With DFT (PBEsol), we obtain for a sheet of As2Se3 a computed widest gap near the Fermi level of 0.703 eV and a computed gap between filled and empty levels of 0.703 eV. Calculations on NbSe2ICl (space group P-1) with rVV10 yield a computed widest gap near the Fermi level of 0.809 eV and a computed gap between filled and empty levels of 0.809 eV. With r2SCAN+D3(BJ)-ATM, we obtain for P substituting for Bi (site 2 of 2) in BaBiO3 (space group R3) (1 in 8) a computed widest gap near the Fermi level of 1.971 eV and a computed gap between filled and empty levels of 1.971 eV. Calculations on the Zr_Ti defect in Sr3TiO5 (space group I4/mcm, tetragonal) (site fraction 1/4) with hybrid DFT (HSE06) yield a computed widest gap near the Fermi level of 4.560 eV and a computed gap between filled and empty levels of 4.560 eV. Calculations on Ta2NbSbO10 (space group Cm, monoclinic) with PBE0 yield a computed widest gap near the Fermi level of 4.407 eV and a computed gap between filled and empty levels of 4.407 eV. Calculations on CuAu-type copper indium disulfide with HLE17 yield a computed widest gap near the Fermi level of 0.793 eV and a computed gap between filled and empty levels of 0.793 eV. In experiments on CuInS2 (chalcopyrite, I-42d), the band gap is 1.5 eV (298 K). Calculations on the Sc_Ta defect in trirutile magnesium ditantalate (site fraction 1/8) with SCAN+rVV10 (remark: doubtful: the moment doesn't fit the electron count, so bands are partly filled on this k-mesh) yield a computed widest gap near the Fermi level of 3.439 eV and a computed gap between filled and empty levels of 0.000 eV. Measurements on undoped MgTa2O6 (P42/mnm) find a band gap of 4.28 eV (absorption edge in optical transmission). With GW (G0W0@r2SCAN), we obtain for YSeO3F (space group P21/c, monoclinic) a computed widest gap near the Fermi level of 6.818 eV and a computed gap between filled and empty levels of 6.818 eV.